CrRbH2O [C2]
functional: r²SCAN
magnetization M: 0.00 μ_B/atom

FeCsF3 [I4/mcm]
functional: r2SCAN+U
largest altermagnetic band splitting: 0.05 eV
average altermagnetic spin splitting: 0.013 eV
energy by which the lowest altermagnetic ordering is favored over its best non-AM competitor: 7.3 meV per magnetic atom

Ga2Se2S [Cc]
functional: HSE
theoretical E_g: 2.26 eV

U3RaCs4O12 [Fmm2]
functional: r2SCAN+rVV10
enthalpy of formation: -2.99 eV/atom

PrBi2O4I [P4/mmm]
functional: GGA-PBE
enthalpy of formation: -1.83 eV/atom

Cu2YLuTe4 [P2/m]
functional: r2SCAN+rVV10
volume per atom: 27.2 Å³/atom

cesium tin bromide [C2/m]
functional: r2SCAN+rVV10
enthalpy of formation: -1.34 eV/atom

Rb2PdS6 [I4/m]
functional: r2SCAN+rVV10
volume per atom: 28.8 Å³/atom

CsCu3O4 [P4/mmm]
functional: r²SCAN
maximum magnetic moment on an individual atom: 0.53 μ_B
magnetic polarization J: 0.00 T
ferromagnetic stabilization energy relative to the lowest competing magnetic order: -97 meV per magnetic atom

spinel MgRh2O4 [Fd-3m]
functional: r2SCAN+rVV10
density: 6.31 g/cm^3
energy above the convex hull of competing phases: 12 meV/atom
cohesive energy per atom: 5.08 eV/atom

Ni5EuP3 [Cmcm]
functional: GGA-PBE
maximum magnetic moment on an individual atom: 6.64 μ_B
magnetic polarization J: 0.00 T
Fermi-level spin polarization magnitude: 0.0 %
ferromagnetic stabilization energy relative to the lowest competing magnetic order: -3 meV per magnetic atom

Na2CrCl4 [C2/m]
functional: r2SCAN+rVV10
theoretical smallest direct gap: 1.49 eV

PdRb2S2 [Immm]
functional: HSE
theoretical E_g: 2.27 eV

CsI [P63/mmc]
functional: HSE
theoretical smallest direct gap: 4.66 eV
measured: CsI (Pm-3m): band gap = 6.2 eV

MoTl3Cl5 [Aem2]
functional: r2SCAN+U+rVV10
theoretical smallest direct gap: 2.60 eV

Tl3SbSe3 [P2_13]
functional: HSE
theoretical E_g: 1.51 eV